DFT-r2SCAN predicts that Ni24Co8Si32C [Cm] (treated as non-magnetic) has an energy of formation of -0.41 eV/atom. r²SCAN+rVV10 gives TiAs (titanium arsenide) [P63/mmc] a density of 5.95 g/cm³, an energy above competing phases of -148 meV/atom, a cohesive energy of 5.07 eV/atom and a states at Fermi level of 0.46 per eV per atom. DFT-HSE06 predicts that NiZnGe2O6 [R3] has a net moment of 0.00 μB/atom. DD-r²SCANH with spin-orbit coupling gives SnGeO4 [Cmmm] a calculated band gap of 4.10 eV. r²SCAN with the RPA's correction predicts that Pt3Ho [Pm-3m] has a mean energy of a set of vacancies with the RPA's correction of 1.94 eV. DFT-HSE06 predicts that La3CuGeS7 [P63] has a volume of 22.8 Å³/atom. As measured, it has a volume of 22.41 Å³/atom (296 K, diffraction). DFT-r2SCAN predicts that the (001) surface of Ca7Zn24GeO32 [P1] has a surface energy of 0.70 J/m2. r²SCAN+rVV10 predicts that Sn7MnHg8Ag16Se32 [Cm] has a volume of 27.4 Å³/atom. the study of doping limits (r²SCAN, against HSE06's band edges) predicts that Al2ZnGeN4 [Pmn21] has a p-type doping limit above the valence-band top of 2.08 eV and a n-type doping limit below the conduction-band bottom of 1.41 eV. r²SCAN+rVV10 predicts that In2Pt2K [I4/mmm] has a shear modulus of 19 GPa and a Young's modulus of 53 GPa. DFT-HSE06 predicts that ZnMgS2 [Pna21] has a calculated band gap of 3.97 eV. DFT-r2SCAN predicts that Ni2LaB2 [C2/c] has a surface energy of the lowest termination of the easiest face of 0.87 J/m².